At the r²SCAN+rVV10, without spin-orbit coupling, averaged at 300 K, over all directions level, zinc-blende MgSe (F-43m) shows a mean hole effective mass mh* of 1.29 m0.
According to r2SCAN meta-GGA, Hf₆C₅N (C2/m, #12) has a magnetization M of 0.00 μB per atom.
According to r²SCAN+rVV10, Au₇V (Fm3̄m, #225) has a maximum local magnetic moment of 2.68 μB, a magnetisation μ0M of 0.29 T, an abs((N_↑ − N_↓)/(N_↑ + N_↓)) at EF of 24 % and an E(lowest non-FM order) − E(FM) of 111 meV per magnetic atom.
At the r2SCAN meta-GGA level, the (10-14) surface of AgScSe2 (R3m) (remark: may be polar) shows a surface energy of 0.47 J/m^2.
According to r2SCAN meta-GGA, the (0001) facet of D019 Ir₃Mo has a r2SCAN molecular adsorption energy of H₂O of -0.81 eV.
According to DD-r²SCANH with spin-orbit coupling, NbCaO₄ (P1̄, #2) has a calculated energy band gap of 5.94 eV.
According to DFT (PBEsol), the (210) surface of La3MgN (Pm-3m) has a work function Φ of 2.65 eV.
At the r²SCAN+rVV10 level, the (010) facet of HfK₂Se₃ (C2/m, #12) shows a surface energy of 0.49 J/m^2.
At the r2SCAN meta-GGA level, Cr₃N (C222₁, #20) shows a formation energy per atom of -0.27 eV/atom.
According to DFT (PBEsol), CuHo₂KSe₄ (Cmcm, #63) has a Hubbard-I f-to-conduction-band excitation energy of 6.6 eV.
According to HSE06 hybrid DFT, MoCa₂O₄ (Pbca, #61) has a formation energy per atom of -2.57 eV/atom.
Experimentally, CaSnO3 (Pnma) has an ionisation energy of 8.207 eV (film, 17 nm, in situ UPS). According to DD-RSH-CAM, as a correction to r²SCAN, the (0001) surface of CaSnO3 (R-3) has an E_vac − E_CBM (DD-RSH-CAM) of -0.26 eV and an E_vac − E_VBM (DD-RSH-CAM, lowest-energy surface) of 6.13 eV.
According to r2SCAN meta-GGA, a Cᵢ center in Au₃Pd₄ (Immm, #71) has an Eb of one added C atom of -1.21 eV, a volume change on inserting one C atom of 9.2 Å³ and a difference in total cell magnetic moment (with minus without one interstitial C atom) of 0.00 μB.
According to HSE06 hybrid DFT, double perovskite LiBa2ReO6 (Fm-3m) has a calculated energy band gap of 3.25 eV.
At the DFT (PBEsol) level, alpha-WB shows a Wulff-averaged surface energy of 2.88 J/m^2, a percentage of total facet area from the dominant form in the equilibrium morphology of 61 %, a flatness of the crystal's equilibrium form of 1, an elongation ratio of the Wulff shape of 1.08, a Wulff crystal sphericity of 0.92 and a formation energy at a particle size of 5 nm of -0.187 eV/atom.
At the HSE06, as a correction to r²SCAN+rVV10 level, the (0001) facet of CdI2-type HfS₂ shows a HSE06 ionisation potential (IP) of 6.76 eV and a HSE06 electron affinity of 5.00 eV.